DFT results

GeSi3O8 (C2/m), -1% uniaxial strain along [001] by rigid-ion Morse (force field) → cell volume per atom 8.6 Å3/atom
In4Ga3AlN8 (Pm), (001) biaxial strain, ε = +2% by GGA-PBE → cell volume per atom 14.0 Å3/atom
rock-salt HfN (Fm-3m), under 4 GPa pressure by GGA-PBE → cell volume per atom 11.6 Å3/atom [measured: HfN (Fm-3m) at ambient pressure: volume 11.53 Å³/atom (diffraction)]
Cd4HgS5 (Imm2) by LDA → cell volume per atom 24.5 Å3/atom
CdZn4S4Se (R3m), (0001) biaxial strain, ε = +1.5% by Stillinger-Weber (force field) → cell volume per atom 21.8 Å3/atom
Ti3Co3Ge2Si (P-6), +1% biaxial strain in the (0001) plane by GGA-PBEsol → cell volume per atom 13.2 Å3/atom
CdS (Cmc21) by PET-OMat-S (machine-learned potential) → cell volume per atom 26.2 Å3/atom [measured: CdS (F-43m): volume 24.81 Å³/atom (diffraction)]
ZrGeSi2O8 (P2/m) by GGA-PBE → cell volume per atom 9.7 Å3/atom
Mg2GeSiO6 (R3) by rigid-ion Morse (force field) → cell volume per atom 9.6 Å3/atom
Pb3ZnS2Se2 (Cm) by r2SCAN+rVV10 → cell volume per atom 30.7 Å3/atom
SbCoS3 (P4mm), at 7.5 GPa by GGA-PBEsol → cell volume per atom 16.9 Å3/atom
WMoS3Se (Cm), (100) biaxial strain, ε = +0.75% by r2SCAN+D3(BJ) → cell volume per atom 18.8 Å3/atom
RhSbO4 (I41md) by r²SCAN → cell volume per atom 11.2 Å3/atom
Ruddlesden–Popper Sr3Ir2O7 (Ccce), -2% [100] uniaxial strain by r²SCAN → cell volume per atom 13.1 Å3/atom
Si by WC → cell volume per atom 20.2 Å3/atom [measured: volume 20.02 Å³/atom (diffraction)]
Ge7C (R3) by GFN1-xTB (tight binding) → cell volume per atom 19.6 Å3/atom